Task: estimate the MACE-MPA-0 (machine-learned potential) result for TiPdSi (P-62m) (remark: without LO-TO splitting).
Answer: maximum zone-center phonon frequency (no LO-TO splitting) 346 cm^-1

Q: What does MACE-MPA-0 (machine-learned potential) give for Y$_{2}$ScInN$_{4}$ (P4/mmm) (biaxial ε$_{∥}$ = +1.5%, (001) plane) (remark: without LO-TO splitting)?
A: The maximum zone-center phonon frequency (no LO-TO splitting) is 477 cm^-1.

Task: estimate the r²SCAN result for CoPdPt$_{2}$N (P4/mmm) (remark: doubtful; without LO-TO splitting).
Answer: maximum zone-center phonon frequency (no LO-TO splitting) 628 cm^-1

Task: estimate the HSE result for Ge$_{3}$Si$_{7}$ (R3m) (biaxial ε$_{∥}$ = +0.75%, (0001) plane) (remark: without LO-TO splitting).
Answer: maximum zone-center phonon frequency (no LO-TO splitting) 506 cm^-1
In experiments on Ge3Si7 (alloy, Fd-3m), the highest zone-centre phonon is 499 cm⁻¹ (film, Raman).

Q: What does r²SCAN give for Pd$_{3}$ZnO$_{6}$ (Cmmm) (remark: without LO-TO splitting)?
A: The maximum zone-center phonon frequency (no LO-TO splitting) is 732 cm^-1.

Q: What does LDA give for ZrTe (P4/nmm) (biaxial ε$_{∥}$ = +2.4%, (001) plane) (remark: without LO-TO splitting)?
A: The maximum zone-center phonon frequency (no LO-TO splitting) is 180 cm^-1.

Task: estimate the EAM (force field) result for Ta5Fe (P4/mmm) (+1.2% biaxial strain in the (100) plane) (remark: without LO-TO splitting).
Answer: maximum zone-center phonon frequency (no LO-TO splitting) 200 cm^-1

Task: estimate the r²SCAN result for Zn6S5Te (Cm) (+1% uniaxial strain along [010]) (remark: without LO-TO splitting).
Answer: maximum zone-center phonon frequency (no LO-TO splitting) 336 cm^-1

Task: estimate the PET-OMat-S (machine-learned potential) result for Rb$_{2}$AuCl (Fm$\bar{3}$m) (remark: without LO-TO splitting).
Answer: maximum zone-center phonon frequency (no LO-TO splitting) 71 cm^-1

Q: What does HSE give for BaSr$_{2}$CaSe$_{4}$ (P2/m) (under uniaxial strain of -3% in the [100] direction) (remark: without LO-TO splitting)?
A: The maximum zone-center phonon frequency (no LO-TO splitting) is 189 cm^-1.

Task: estimate the GGA-PBEsol result for Sn4C5 (I4/m) (remark: without LO-TO splitting).
Answer: maximum zone-center phonon frequency (no LO-TO splitting) 509 cm^-1

Q: What does GGA-PBEsol give for Sc3GaAl3Ge2 (P-62m) (remark: without LO-TO splitting)?
A: The maximum zone-center phonon frequency (no LO-TO splitting) is 303 cm^-1.